triclinic tetravanadium heptoxide (space group #2) by r2SCAN+U => computed minimum direct energy gap 0.41 eV; vs experiment: band gap = 0.15 eV
AuBSe2 (space group I-42d) by HSE06 => computed minimum direct energy gap 1.63 eV, computed band gap including spin-orbit coupling 1.57 eV
orthorhombic Cd₄Te₃Se (space group #25) by HSE06 => computed minimum direct energy gap 1.39 eV
CuAu2TaTe4 (space group P-42m) by HSE06 => computed minimum direct energy gap 1.94 eV
BaPbTi2O6 (space group I4mm) by HSE06 => computed minimum direct energy gap 3.64 eV, computed band gap including spin-orbit coupling 3.22 eV
Be5Sb2SiTe4 (space group P-4m2) by HSEsol => computed minimum direct energy gap 1.68 eV, volumetric mass density 5.07 g/cm³, decomposition energy ΔE_d (compound minus competing phases) 19 meV/atom
monoclinic nickel hexathiohypodiphosphate (space group #12) by HSE06 => computed minimum direct energy gap 3.00 eV; vs experiment: optical gap = 1.8 eV (roughly, the onset of absorption above weak d–d peaks, between 10 and 400 K, by spectroscopic ellipsometry, on a single crystal)
orthorhombic scandium tungstate by HSE06 => computed minimum direct energy gap 5.87 eV